{"formula": "Y2CF2", "sg": "P63mc, #186", "xc": "HSE06", "computed least direct gap [eV]": 1.86}
{"formula": "CaLuTaN3", "sg": "C2/m, #12", "case": "(10-1) face", "xc": "r2SCAN", "work function [eV]": 1.8}
{"formula": "NaGaMo3O8", "sg": "P63mc, #186", "case": "(10-13) face", "xc": "r2SCAN+U", "remark": "may be polar", "surface energy [J/m²]": 1.3}
{"formula": "wurtsalt ZnZrN2", "sg": "P3m1", "xc": "r2SCAN", "mean linear thermal expansion at 300 K in the full quasi-harmonic approximation by r2SCAN [10⁻⁶/K]": 8.4, "share of the positive part of the expansion at 300 K that modes with a negative Grüneisen parameter cancel, by r2SCAN [%]": 0.00, "ratio of the lattice thermal conductivity to the linear expansion at 300 K in r2SCAN [MW/m]": 1.02}
{"formula": "AgMg2InTe4", "sg": "I-42m, #121", "xc": "DD-r2SCANH with spin-orbit coupling", "computed band gap [eV]": 2.2}
{"formula": "K8Pr6Se3S12", "sg": "P2", "xc": "HSE06", "remark": "4f levels left out", "computed band gap [eV]": 1.6}
{"formula": "TiMo2C2", "sg": "P-3m1, #164", "case": "(10-12) face", "xc": "PBEsol", "work function [eV]": 4.2}
{"formula": "Mg3B4O", "sg": "P3m1", "xc": "r2SCAN", "formation energy [eV per atom]": -0.8}
{"formula": "Zn2AsBr", "sg": "I-42d, #122", "xc": "HSE06+D3", "volume [Å³ per atom]": 24}
{"formula": "sillenite-type Bi12GeO20", "xc": "HSE06", "computed least direct gap [eV]": 4.03, "computed band gap with spin-orbit coupling [eV]": 3.35, "density [g/cm³]": 9.04, "energy above competing phases [meV/atom]": -5, "measured": "optical gap = 3.0 eV (approximate absorption edge), density = 9.2 g/cm³ (cubic, X-ray density)"}
{"formula": "BaPbMnTiO6", "sg": "R3m, #160", "xc": "r2SCAN+U", "bulk modulus [GPa]": 108}
{"formula": "half-Heusler LaPdBi", "xc": "r2SCAN", "computed band gap [eV]": 0.4, "measured": "band gap = 0.05 eV (polycrystal, thermal activation of resistivity above room temperature)"}